DFT results

Compound & Symmetry & Case & Method & Remark & Result & experimental value \\
\hline
CuAl2-type Ta$_2$Ni & - & - & HSE06 hybrid DFT & - & density of states within about 0.2 eV of the Fermi level 0.671 states/eV per atom & - \\
BaLuO6I & P312 & - & DFT (PBEsol) & - & electron effective mass 0.58 electron masses & - \\
rhombohedral In$_4$AlP$_4$As & R3m & - & PET-OMAD-S+D3(BJ) (machine-learned potential) & - & elastic constant C44 26.37 GPa; Poisson's ratio (Hill average) 0.312; Vickers hardness (empirical estimate) 4.593 GPa; longitudinal speed of sound in a polycrystal 4.865 km/s; transverse speed of sound in a polycrystal 2.543 km/s; elastic Debye temperature 292.9 K & - \\
trigonal Ti$_4$W$_5$ & P$\bar{3}$m1 & biaxial ε$_∥$ = +2%, (10$\bar{1}$0) plane & PET-OMAD-S (machine-learned potential) & - & volume 15.8 Å³ per atom & - \\
orthorhombic NiPdGe$_2$O$_8$ & Imm2 & - & r2SCAN meta-GGA & - & calculated band gap 0.00 eV & - \\
tetragonal PdAl$_6$ & P4/mmm & - & SevenNet-l3i5 (machine-learned potential) & - & volume 17.0 Å³ per atom & - \\
cubic spinel CdIn$_2$O$_4$ & - & at 8 gigapascals & mTASK & - & calculated band gap 2.82 eV & - \\
tetragonal Pd$_5$PbAs & P4/mmm & biaxial ε$_∥$ = -1.6%, (001) plane & DFT (PBEsol) & doubtful & density of states within about 0.2 eV of the Fermi level 0.371 states/eV per atom; energy relative to the unstrained cell 5.693 meV/atom & - \\
CuAu-type NiPt & - & biaxial ε$_∥$ = +1.2%, (100) plane & DFT-LDA & - & density of states within about 0.2 eV of the Fermi level 1.933 states/eV per atom; mean Fermi velocity 2.816 10⁵ m/s; largest spin moment on one atom 0.000 μB; spin polarisation near the Fermi level -30.77 % & unstrained Ni0.5Pt0.5 (alloy, Fm-3m): ordered moment 0.28 μB (for Ni, magnetic diffuse neutron scattering) \\
cubic Pb$_2$HfTiO$_6$ & Fm$\bar{3}$m & - & HSE06 hybrid DFT & - & calculated smallest direct gap 3.589 eV; hole mass (harmonic mean over directions) 0.448 m_e & - \\
orthorhombic CdAl$_2$O$_4$ & Imma & biaxial ε$_∥$ = +3%, (001) plane & HSE06 hybrid DFT & - & calculated smallest direct gap 3.544 eV; hole mass (harmonic mean over directions) 1.045 m_e; energy relative to the unstrained cell 14.86 meV/atom; mean in-plane stress, positive in tension 7.165 GPa & - \\
LiBa2AgAs2 & P-6m2 & - & HSE06 hybrid DFT & doubtful: it includes the strain energy of another functional's geometry & formation energy -1.03 eV per atom & - \\